Computed values

With DFT (LDA), we obtain for Ga2Al2AsSb3 (R3m) (remark: without LO-TO splitting) a highest optical phonon frequency at Γ of 339 cm⁻¹.

With B3PW91, we obtain for Pb2SSe (Pmmn) a calculated bandgap of 1.43 eV. In the lab, PbS0.5Se0.5 (alloy, Fm-3m) shows a band gap of 0.33 eV (300 K).